Calculated properties

As2BaO8Ti in P-3, #147, neutral Ti on the As site (Ti_{As}), supercell size: 36 atoms by OFR2 -> net spin moment of the cell 1 μB, largest spin moment on one atom 0.138 μB
SeV3 in Pm-3n, #223 by PBEsol -> Poisson's ratio (Hill average) 0.261, longitudinal speed of sound in a polycrystal 6.869 km/s, transverse speed of sound in a polycrystal 3.908 km/s, elastic Debye temperature 554.0 K
Al9Mo3Ti4 in P4/mmm, #123, neutral vacancy on the Mo sublattice (V_{Mo}) (site 2 of 2), 32-atom supercell, referenced to the pure elements by r2SCAN -> formation energy 1.45 eV
CTaTi in R3m, #160, Hf replacing Ta (Hf_{Ta}) (site 1 of 2), sublattice concentration 1/8 by r2SCAN -> substitution energy -0.16 eV
CdMg2O3 in Cmc2_1, #36 by PBEsol -> computed band gap 1.40 eV
Ag2AlTi in P4/mmm, #123 by HSE06 -> computed band gap 0.00 eV
HfPtSi2 in Pmn2_1, #31 by PET-OMat-S (machine-learned potential) -> volume 15.7 Å³/atom
Al2AsB2P3 (11-20) surface in P3m1, #156, 7.0 Å thick by HSE06 -> ionization potential 5.78 eV
Pd3Sb2 in Ibam, #72 by PBEsol (remark: without LO-TO splitting) -> highest zone-center phonon 282 cm-1
Fe8MnPd3 in Pmmm, #47 by HSE06 -> density of states within about 0.4 eV of the Fermi level 0.372 states/eV per atom, spin polarisation near the Fermi level -38.84 %, largest spin moment on one atom 4.044 μB
Ca3Ge4Zn2 in C2/m, #12 by HSEsol -> computed band gap 0.00 eV
AuSc (110) surface in Pm-3m, #221, 19.0 Å thick by r²SCAN+SOC (remark: doubtful: it includes the strain energy of another functional's geometry) -> surface energy 1.23 J/m2
MgO2 (magnesium peroxide) in Pa-3, #205 by HSE06 -> lattice constant a 4.831 Å, density 3.316 g/cm³, mean distance to the nearest neighbour 1.672 Å, mean distance from Mg to its 6 nearest neighbours 2.080 Å [experiment: density 3.3 g/cm³; MgO2 (Pa-3): a = 4.839 Å (nanostructure, powder XRD matched to a JCPDF card)]
HLi3O4Te in P2_1/m, #11, neutral vacancy on the O sublattice (V_{O}) (next to 1 H), 36-atom supercell, referenced to the pure elements by mBEEF (remark: doubtful: it includes the strain energy of another functional's geometry) -> formation energy 4.24 eV
CdSnPSb in Cc by HSE06 -> computed widest gap near the Fermi level 0.595 eV, computed gap between filled and empty levels 0.595 eV
Rh7Pt5 in C2/m by SG4 -> density of states within about 0.4 eV of the Fermi level 1.537 states/eV per atom
F3LiNi in R-3, #148, neutral Ni on the Li site (Ni_{Li}), 40-atom supercell, referenced to the pure elements by WC (remark: doubtful: it includes the strain energy of another functional's geometry) -> formation energy 5.25 eV
NbV3Rh4In2 in Amm2 by PET-MAD-S 1.6 (machine-learned potential) -> shear modulus (Hill average) 61.35 GPa, Young's modulus (Hill average) 164.8 GPa, highest zone-centre vibration of the computed cell 289.5 cm⁻¹, energy of mixing from V2Rh2In and Nb2Rh2In in the I4/mmm structure 21.98 meV/atom, Poisson's ratio (Hill average) 0.344, longitudinal speed of sound in a polycrystal 5.172 km/s
AlGa4InP6 in Pmm2, #25, neutral vacancy on the Ga sublattice (V_{Ga}) (site 2 of 4), 24-atom supercell, referenced to the pure elements by PBEsol -> formation energy 4.39 eV
Sb3Sn in R-3m, #166 by HSE06 -> computed band gap 0.00 eV
Mo2Ta in Fd-3m, #227 by RPA@r²SCAN -> formation energy 0.06 eV/atom
Mg9Si5 in P63/m, Ru substituting for Si (site 1 of 3), 1 in 10 by PBEsol -> density of states within about 0.4 eV of the Fermi level 0.320 states/eV per atom
AgAu2Nb (11-20) surface in R3m, #160, 8.7 Å thick by PBEsol -> work function 4.55 eV
AlCCrZr (11-20) surface in P-6m2, #187, 7.7 Å thick by BLYP (remark: doubtful) -> density of states within about 0.2 eV of the Fermi level 0.657 states/eV per atom, spin polarisation near the Fermi level 6.88 %, largest spin moment on one atom 1.886 μB